First-principles data

Task: estimate the r2SCAN result for SrB6 (Pm-3m).
Answer: volume 10.5 Å³ per atom

Task: estimate the r2SCANh result for Heusler Pd2TiSn.
Answer: volume 16.4 Å³ per atom

Q: What does HSEsol give for half-Heusler HfPdSn?
A: The volume is 20.5 Å³ per atom.
Measurements on it find a volume of 20.83 Å³/atom (diffraction).

Q: What does B3LYP give for Eu2O2(SO4) (C2/c)?
A: The volume is 12.8 Å³ per atom.
As measured, it has a volume of 12.36 Å³/atom (diffraction).

Q: What does PBE give for CsVO3 (Pbcm) (remark: it relaxed far from the starting structure)?
A: The volume is 22.9 Å³ per atom.
In the lab, CsVO3 (Pbcm) shows a volume of 19.11 Å³/atom (diffraction).

Task: estimate the rev-vdW-DF2 result for PrLuSe3 (Cmcm).
Answer: volume 26.1 Å³ per atom
Experiment gives it a volume of 25.67 Å³/atom (193 K, diffraction).

Q: What does r2SCAN0 give for vacancy-ordered double perovskite Cs2SnI6?
A: The volume is 45.6 Å³ per atom.
When it is measured, the volume is 43.67 Å³/atom (293 K, diffraction).

Q: What does r2SCAN+D4 give for NaYbS2 (R-3m)?
A: The volume is 21.7 Å³ per atom.
Experiment gives it a volume of 22.07 Å³/atom (diffraction).